{"compound": "CsH2O4P", "space_group": "#11", "method": "optB86b-vdW", "volume [Å³/atom]": 14.2, "measured": "volume 14.67 Å³/atom (diffraction)"}